Calculated properties

Sc₄AlInN₆ (C2/m, no. 12), +0.5% uniaxial strain along [010]; GGA-PBEsol; lattice parameter a 5.460 Å; length of lattice vector b 9.415 Å; c-axis lattice parameter 5.453 Å; theoretical density 5.098 g cm⁻³; mean distance to the closest neighbouring atom 2.164 Å; shortest N–X distance (X in the first shell) 2.064 Å
BiSb3SeTe5 (Cm), -2% biaxial strain in the (001) plane; rev-vdW-DF2 (remark: doubtful: it relaxed to a cell whose proportions differ from the given one's by over 8%); energy relative to the unstrained structure 5.762 meV atom⁻¹; mean in-plane stress σ∥ (positive = tensile) -1.454 GPa
Ni₃Fe (Fm3̄m, no. 225); GGA-PBE; formation energy from the elements 0.0 eV atom⁻¹
CuS (cupric sulfide) (P6₃mc, no. 186), at 12 GPa; GGA-PBEsol; cell volume per atom 15 A^3/atom; vs experiment: CuS (P63/mmc) at ambient pressure: volume 16.97 Å³/atom (diffraction)
Li₂TaNbO₆ (R3̄, no. 148), -3% uniaxial strain along [11-20]; GGA-PBEsol; lattice parameter a 5.143 Å; c-axis lattice parameter 13.86 Å; theoretical density 6.128 g cm⁻³; mean distance to the closest neighbouring atom 1.955 Å; shortest Nb–X distance (X in the first shell) 1.964 Å; longest center-to-vertex distance in the Nb coordination polyhedron 1.984 Å
BaSrMn₂O₆ (P6̄m2, no. 187), spins alternating (0001) planes; GGA-PBEsol; lattice parameter a 5.562 Å; c-axis lattice parameter 4.726 Å; theoretical density 5.651 g cm⁻³; mean distance to the closest neighbouring atom 2.067 Å
B1 niobium(IV) carbide; GGA-PBE; formation energy from the elements -0.6 eV atom⁻¹; vs experiment: formation enthalpy -138.1 kJ/mol, or -0.7157 eV/atom (cubic, 298 K)
InGa₃Al₂P₂As₄ (P1, no. 1), +2% uniaxial strain along [100]; GGA-PBEsol; cell volume per atom 23 A^3/atom